According to WC, marcasite-type NiAs2 has a mean density of states in a window of roughly ±0.2 eV centred on E_F of 0.398 states/eV per atom.
At the rev-vdW-DF2 level, InPN2 (space group Pmmn) (on the lattice of InBN2) shows a mean density of states in a window of roughly ±0.2 eV centred on E_F of 0.353 states/eV per atom.
At the revPBE level, ScZrTaV intermetallic (space group Pmm2, No. 25) (+0.75% biaxial strain parallel to (001)) shows a mean density of states in a window of roughly ±0.2 eV centred on E_F of 1.077 states/eV per atom and a Fermi-surface average of v_F of 3.127 10⁵ m/s.
According to DFT-PBE, WCu intermetallic (space group Pmma, No. 51) has a mean density of states in a window of roughly ±0.2 eV centred on E_F of 0.604 states/eV per atom and a Fermi-surface average of v_F of 4.598 10⁵ m/s.
According to vdW-DF-cx, gold tin antimonide (AuSn8Sb) (space group C222, No. 21) ((010)-plane biaxial strain: +1.5%, cell clamped out of plane) has a mean density of states in a window of roughly ±0.2 eV centred on E_F of 0.488 states/eV per atom.
At the rev-vdW-DF2 level, titanium molybdenum sulfide (TiMoS4) (space group P-6m2, No. 187) ([1-100] axis strained uniaxially by -1%) (remark: doubtful) shows a mean density of states in a window of roughly ±0.2 eV centred on E_F of 0.180 states/eV per atom.
According to DFT (LDA), Cr2CO (space group R-3m, No. 166) (lattice parameters set to V2CO values) has a mean density of states in a window of roughly ±0.2 eV centred on E_F of 1.218 states/eV per atom, a Fermi-surface average of v_F of 1.948 10⁵ m/s, a spin polarization around the Fermi energy of 48.31 % and a maximum site-projected spin moment of 0.949 Bohr magnetons.
At the DFT (LDA) level, B2 AlNi (space group Pm-3m, No. 221) (-1.5% biaxial strain parallel to (111)) shows a mean density of states in a window of roughly ±0.2 eV centred on E_F of 0.388 states/eV per atom, a Fermi-surface average of v_F of 7.295 10⁵ m/s, an E(ε) − E(0) of 6.874 meV per atom and a direction-averaged in-plane stress σ_ip (positive for tension) of -6.731 GPa.
At the DFT-PBEsol level, DyAl (space group Pm-3m) shows a mean density of states in a window of roughly ±0.2 eV centred on E_F of 4.841 states/eV per atom, a Fermi-surface average of v_F of 0.640 10⁵ m/s, a spin polarization around the Fermi energy of -91.00 % and a maximum site-projected spin moment of 4.729 Bohr magnetons.
At the DFT-PBEsol level, CsCl-type RuAl shows a mean density of states in a window of roughly ±0.2 eV centred on E_F of 0.778 states/eV per atom, a Fermi-surface average of v_F of 5.671 10⁵ m/s, an isotropic shear modulus μ (Hill approximation) of 115.7 GPa, an E_Hill of 295.5 GPa, an elastic modulus C11 of 340.9 GPa and an elastic modulus C12 of 161.6 GPa. Measurements on RuAl (Pm-3m) find a shear modulus of 106 GPa (polycrystal, experimental column of Table 8) and a Young's modulus of 267 GPa (B2).
According to DFT-PBEsol, TaTiW2 intermetallic (space group Pmmm, No. 47) has a mean density of states in a window of roughly ±0.2 eV centred on E_F of 1.217 states/eV per atom and a Fermi-surface average of v_F of 4.526 10⁵ m/s.
According to DFT-PBEsol, zinc tin nitride (ZnSnN2) (space group P-6m2, No. 187) (remark: doubtful) has a mean density of states in a window of roughly ±0.2 eV centred on E_F of 0.107 states/eV per atom.
At the DFT-PBEsol level, NiSc intermetallic (space group Pm-3m, No. 221) (remark: doubtful: the k-mesh, or the interpolation on it, may be too coarse) shows a mean density of states in a window of roughly ±0.2 eV centred on E_F of 0.642 states/eV per atom.
At the DFT-PBEsol level, a two-dimensional crystal of ReSeS shows a mean density of states in a window of roughly ±0.2 eV centred on E_F of 0.740 states/eV per atom.
At the LAK level, zirconium tungsten molybdenum nitride (ZrW2MoN4) (space group P3m1, No. 156) ([11-20] axis strained uniaxially by +2%) shows a mean density of states in a window of roughly ±0.2 eV centred on E_F of 0.362 states/eV per atom.
According to DFT-PBE, Nb6RhPt intermetallic (space group P4/mmm, No. 123) has a mean density of states in a window of roughly ±0.2 eV centred on E_F of 0.976 states/eV per atom.
According to DFT-PBE, silver gallium selenide (AgGaSe2) (space group P3m1, No. 156) has a mean density of states in a window of roughly ±0.2 eV centred on E_F of 0.257 states/eV per atom.
At the rev-vdW-DF2 level, C40 VSi2 (space group P6422) shows a mean density of states in a window of roughly ±0.2 eV centred on E_F of 0.582 states/eV per atom.
According to optB86b-vdW, potassium copper selenide (KCu4Se3) (space group P4/mmm, No. 123) has a mean density of states in a window of roughly ±0.2 eV centred on E_F of 0.413 states/eV per atom.
According to DFT-PBE, PTaSi2 (space group R3m, No. 160) (under an applied pressure of 8 GPa) has a mean density of states in a window of roughly ±0.2 eV centred on E_F of 0.322 states/eV per atom and a Fermi-surface average of v_F of 7.098 10⁵ m/s.
According to vdW-DF-cx, TaTiSiGe (space group Pmmm, No. 47) (-3% biaxial strain parallel to (001)) (remark: doubtful: the average over energy may be far from the value at the Fermi level itself, and can even change the other way) has a mean density of states in a window of roughly ±0.2 eV centred on E_F of 0.514 states/eV per atom.
According to DFT-PBE, ordered MnSe0.5Te0.5 (space group P-6m2, No. 187) (-0.5% biaxial strain parallel to (11-20)) (remark: doubtful) has a mean density of states in a window of roughly ±0.2 eV centred on E_F of 0.094 states/eV per atom.
At the DFT (LDA) level, WVS2Se2 (space group P-6m2) (+1% uniaxial strain along [1-100]) shows a mean density of states in a window of roughly ±0.2 eV centred on E_F of 0.564 states/eV per atom and a maximum site-projected spin moment of 0.001 Bohr magnetons.
According to r²SCAN+rVV10, W3Ag intermetallic (space group Cmmm, No. 65) has a mean density of states in a window of roughly ±0.2 eV centred on E_F of 0.578 states/eV per atom and a Fermi-surface average of v_F of 5.529 10⁵ m/s.